DFT results

Ta2AlC MAX phase [P63/mmc], at 15 GPa
functional: HSE12s+SOC
density of states within about 0.2 eV of the Fermi level: 0.273 states/eV per atom

δ-Cr
functional: rSCAN
volume: 11.3 Å³/atom
measured: Cr (Im-3m): volume = 11.99 Å³/atom (diffraction)